[GW (G0W0 from PBE)] CsPbCl3 (caesium lead chloride) [R3m]: computed lowest direct bandgap = 3.196 eV
[PBE] InBNP [P3m1] (remark: without LO-TO splitting): highest-frequency Γ mode without LO–TO splitting = 901 cm-1
[SevenNet-0 (machine-learned potential)] SiSn [Imm2]: min. optical phonon freq. at Γ (imag. as negative) = 56.99 cm-1
[PBE] Al2Co4NbTi [Pmm2]: mean density of states in a window of roughly ±0.2 eV centred on EF = 0.931 states/eV per atom
[PBEsol] Co5NbTa2Ti2 [P4/mmm], ε_biax = +3% in the (110) plane, all other strains zero: mean NN distance = 2.591 angstrom, min. Co–1NN distance = 2.509 angstrom
[PBE] Al3InO6 [R3]: hole conductivity effective mass (directional harmonic mean) = 2.177 m0
[PBEsol] PdCoIrSi6 [P3m1], 4.5 GPa: mean density of states in a window of roughly ±0.2 eV centred on EF = 0.234 states/eV per atom
[PBE] Al2GaN3 [P-3m1]: computed lowest direct bandgap = 2.651 eV; vs measured: Al2GaN3 (alloy, P63mc): band gap = 4.87 eV (film, optical transmittance and reflectance)
[optB86b-vdW] Ga4Au4S3Se5 [P3m1]: mean density of states in a window of roughly ±0.4 eV centred on EF = 0.489 states/eV per atom
[PET-OMAD-S (machine-learned potential)] Ga3InB2P6 [P3m1]: isotropic shear modulus μ (Hill approximation) = 49.01 GPa, Young's modulus E in the Hill approximation = 124.8 GPa, C11 = 148.5 GPa, C12 = 59.28 GPa, C13 = 46.41 GPa, C33 = 232.6 GPa
[PET-OMat-S (machine-learned potential)] W2Ta5C7 [R-3m], uniaxial strain ε = +2% along [1-100]: cell volume per atom = 11.1 Å^3/atom
[r²SCAN] RbCSeF3 [P21/c]: isotropic shear modulus μ (Hill approximation) = 3.73 GPa, Young's modulus E in the Hill approximation = 10.06 GPa, Poisson's ratio (Hill) = 0.349, isotropic aggregate VP = 2.320 km s⁻¹, transverse elastic wave velocity in the polycrystal = 1.119 km s⁻¹
[rev-vdW-DF2] PtTiSe4 [P-3m1], under biaxial strain of +1% in the (0001) plane: mean density of states in a window of roughly ±0.2 eV centred on EF = 0.309 states/eV per atom, strain energy = 1.853 meV per atom, average in-plane stress (tensile positive) = 1.412 GPa
[PBEsol] NbCoLa2S6 [P4/mmm]: computed Eg = 0.00 eV
[PBEsol] HgZnSe2 [P3m1], +2.4% uniaxial strain along [1-100]: mean transverse strain ε_trans = -0.828 %
[PBEsol] NiNbGe2Si2 [C2]: mean density of states in a window of roughly ±0.2 eV centred on EF = 0.595 states/eV per atom
[PET-OMat-S (machine-learned potential)] Co10ZrCa [P6/mmm]: min. optical phonon freq. at Γ (imag. as negative) = 21.13 cm-1
[revPBE] CrN [I4/mmm], +2% uniaxial strain along [001], other dimensions held: maximum atom-resolved spin moment = 2.182 Bohr magnetons; vs measured: unstrained CrN (phase not stated): ordered moment = 2.36 μB (for Cr, 4.2 K, low-temperature distorted phase, neutron diffraction)
[PBEsol] CoAu2Cu [C2/m], at 3 GPa: mean density of states in a window of roughly ±0.2 eV centred on EF = 1.004 states/eV per atom, spin polarisation near the Fermi level = -71.93 %, maximum atom-resolved spin moment = 1.687 Bohr magnetons
[MACE-MPA-0 (machine-learned potential)] 4H-germanium carbide [P63mc], under biaxial strain of +1% in the (0001) plane: min. optical phonon freq. at Γ (imag. as negative) = 109.2 cm-1
[SevenNet-l3i5 (machine-learned potential)] In4P2AsBi [R3m]: C44 = 17.27 GPa, Poisson's ratio (Hill) = 0.303, isotropic aggregate VP = 3.540 km s⁻¹, transverse elastic wave velocity in the polycrystal = 1.882 km s⁻¹, Debye temperature (elastic) = 200.5 K
[GFN1-xTB (tight binding)] W4S5Se3 [P3m1], under biaxial strain of -2% in the (0001) plane: hole conductivity effective mass (directional harmonic mean) = 0.846 m0, strain energy = 10.35 meV per atom, average in-plane stress (tensile positive) = -4.859 GPa
[SCAN] Pt2Pd2GeSn [Pmmm]: enthalpy of formation = -0.49 eV atom⁻¹
[r²SCAN] KCoF3 (potassium trifluorocobaltate(II)) [P4/mmm], 6 GPa (remark: doubtful: the run may have ended in a false, metastable or unconverged electronic or spin state): unit-cell parameter a = 3.942 angstrom, lattice parameter c = 3.979 angstrom